{"formula": "CuRu₃Al₂", "sg": "#164", "xc": "PBEsol", "remark": "without LO-TO splitting", "highest optical phonon frequency at Γ [cm⁻¹]": 352}
{"formula": "Li₂MgTl", "sg": "#225", "xc": "PBEsol", "remark": "without LO-TO splitting", "highest optical phonon frequency at Γ [cm⁻¹]": 321}
{"formula": "gallium arsenide", "xc": "PBEsol", "remark": "without LO-TO splitting", "highest optical phonon frequency at Γ [cm⁻¹]": 263, "expt.": "highest zone-centre phonon 269 cm⁻¹ (far-infrared ellipsometry)"}
{"formula": "TiMoC", "sg": "R3m", "xc": "MACE-MPA-0 (machine-learned potential)", "remark": "without LO-TO splitting", "highest optical phonon frequency at Γ [cm⁻¹]": 502}
{"formula": "WTa₂Pt", "sg": "#123", "xc": "PBEsol", "remark": "without LO-TO splitting", "highest optical phonon frequency at Γ [cm⁻¹]": 190}
{"formula": "rock-salt calcium selenide", "case": "(001)-plane biaxial strain: -2%", "xc": "PBEsol", "remark": "without LO-TO splitting", "highest optical phonon frequency at Γ [cm⁻¹]": 208, "expt.": "unstrained CaSe (Fm-3m): highest zone-centre phonon 168 cm⁻¹ (single crystal, infrared reflection)"}
{"formula": "NiMo", "sg": "Pm-3m", "xc": "PBEsol", "remark": "without LO-TO splitting", "highest optical phonon frequency at Γ [cm⁻¹]": 56}
{"formula": "antifluorite sodium oxide", "xc": "PBEsol", "remark": "without LO-TO splitting", "highest optical phonon frequency at Γ [cm⁻¹]": 281}
{"formula": "BaBe2N2", "sg": "I4/mcm", "xc": "PBEsol", "remark": "without LO-TO splitting", "highest optical phonon frequency at Γ [cm⁻¹]": 1011}
{"formula": "W2Ta", "sg": "I4/mmm", "xc": "PBEsol", "remark": "without LO-TO splitting", "highest optical phonon frequency at Γ [cm⁻¹]": 210}
{"formula": "breithauptite (nickel antimonide)", "xc": "PBEsol", "remark": "without LO-TO splitting", "highest optical phonon frequency at Γ [cm⁻¹]": 265}
{"formula": "TiAgGa₂", "sg": "#123", "xc": "PBEsol", "remark": "without LO-TO splitting", "highest optical phonon frequency at Γ [cm⁻¹]": 252}